[PBEsol] ScFe2 (Fd-3m): computed band-gap energy = 0.00 eV
[HSE06@PBE] Si3C5 (P-43m): computed band-gap energy = 2.30 eV
[TPSS] Cr3Si-type Nb3Rh: computed band-gap energy = 0.00 eV; vs experiment: band gap 0 eV (A15, a metal, no gap)
[PBE0] trigonal WSiGe (P3212, no. 153), -1.5% [0001] uniaxial strain (remark: doubtful: the run may have ended in a false, metastable or unconverged electronic or spin state): computed band-gap energy = 0.00 eV
[LDA] cubic Al4Sb3N (P-43m, no. 215): computed band-gap energy = 0.00 eV
[HSE06@PBE] α-SnS (Pnma, no. 62), +2.4% biaxial (100) strain at constant perpendicular cell length: computed band-gap energy = 1.71 eV; vs experiment: unstrained SnS (Pnma): band gap 1.1 eV
[HSE06@PBE] cubic perovskite LaAlO3, -1.5% [111] uniaxial strain: computed band-gap energy = 5.15 eV; vs experiment: unstrained LaAlO3 (R-3c): band gap 5.6 eV (single crystal, optical measurement)
[HSE06@PBE] HfZrSe4, 2D sheet, +2% in-plane biaxial strain: computed band-gap energy = 1.59 eV
[PBE] rhombohedral Ga8P3NAs4 (R3m, no. 160), +1.5% biaxial (0001) strain at constant perpendicular cell length: computed band-gap energy = 0.00 eV
[PBEsol] monoclinic Sc2InAlN4 (C2/m, no. 12), +0.8% [100] uniaxial strain: computed band-gap energy = 1.58 eV
[PBE] tetragonal FeNiB2 (I-4m2, no. 119), (100) biaxial strain, ε = +1.2%: computed band-gap energy = 0.00 eV
[r2SCAN] orthorhombic MgCd2ZnO4 (Pmmm, no. 47), pressure: 3 GPa: computed band-gap energy = 0.63 eV
[HSEsol] cubic HgTe (Fm-3m, no. 225), at the lattice parameters of SrTe: computed band-gap energy = 0.00 eV; vs experiment: unstrained HgTe (F-43m): band gap 0 eV (a semimetal, at an unstated temperature)
[PBE0@PBE] monoclinic HfPtS4 (P2/m, no. 10): computed band-gap energy = 1.92 eV
[LDA] orthorhombic Hf2SnGeO8 (Immm, no. 71): computed band-gap energy = 1.72 eV
[PBE] tetragonal FeMn2CSn (P4/mmm, no. 123), +1.5% [100] uniaxial strain: computed band-gap energy = 0.00 eV
[LAK] hexagonal BaSrPt10 (P6/mmm, no. 191), (0001) biaxial strain, ε = +2%: computed band-gap energy = 0.00 eV
[r2SCAN] rhombohedral In4AlAs5 (R3m, no. 160): computed band-gap energy = 0.46 eV
[vdW-DF-cx] hexagonal TaMoN2 (P-6m2, no. 187), at the lattice parameters of TaNbN2: computed band-gap energy = 0.00 eV
[HSE06@PBE] monoclinic HfZrGe2O8 (P2, no. 3), (100) biaxial strain, ε = -1%: computed band-gap energy = 5.48 eV
[HSE06] monoclinic NaAuBr3 (C2/m, no. 12), sheared by +2.25% between the [001] and [010] axes (remark: doubtful: the step to a band edge, which was taken from another method's bands, may not hold here): computed band-gap energy = 0.82 eV
[PBEsol] orthorhombic Ru4IrNi3 (Fmm2, no. 42), (010) biaxial strain, ε = -2%: computed band-gap energy = 0.00 eV
[GFN1-xTB (tight binding)] rhombohedral SnSi6C5Ge2 (R3m, no. 160): computed band-gap energy = 0.00 eV
[optB88-vdW] monoclinic Ge2Sc2Se2Te3 (Cm, no. 8): computed band-gap energy = 0.54 eV
[r2SCAN+rVV10] tetragonal GeO2 (P42/nmc, no. 137): computed band-gap energy = 2.68 eV; vs experiment: GeO2 (rutile, P42/mnm): band gap 4.68 eV
[optB86b-vdW] orthorhombic W2MoN3 (Imm2, no. 44), Imm2 ordering, 50% unlike pairs: computed band-gap energy = 0.00 eV
[PBE0@PBE] orthorhombic-II HfO2, pressure: 1.5 GPa: computed band-gap energy = 5.85 eV; vs experiment: HfO2 (amorphous) at ambient pressure: band gap 5.7 eV (electron energy loss spectroscopy)
[LDA] tetragonal ZrBrCl (P4/nmm, no. 129): computed band-gap energy = 0.00 eV
[LDA+U] CsLiCdF4 (P4/mmm): computed band-gap energy = 2.93 eV
[GLLB-SC] trigonal Ge3Si3N8 (P31c, no. 159), (0001) biaxial strain, ε = +3%: computed band-gap energy = 4.58 eV
[HSE06@PBE] 1T-PtS2 (P-3m1), -3.6% biaxial strain in the (0001) plane, other dimensions held: computed band-gap energy = 0.65 eV; vs experiment: unstrained PtS2 (P-3m1): band gap 0.95 eV
[HSE06@PBE] tetragonal CdCl2 (P42/mnm, no. 136): computed band-gap energy = 3.76 eV; vs experiment: CdCl2 (phase not stated): band gap 6.7 eV (35 K, approximate, onset of interband transition above exciton peak, reflectance)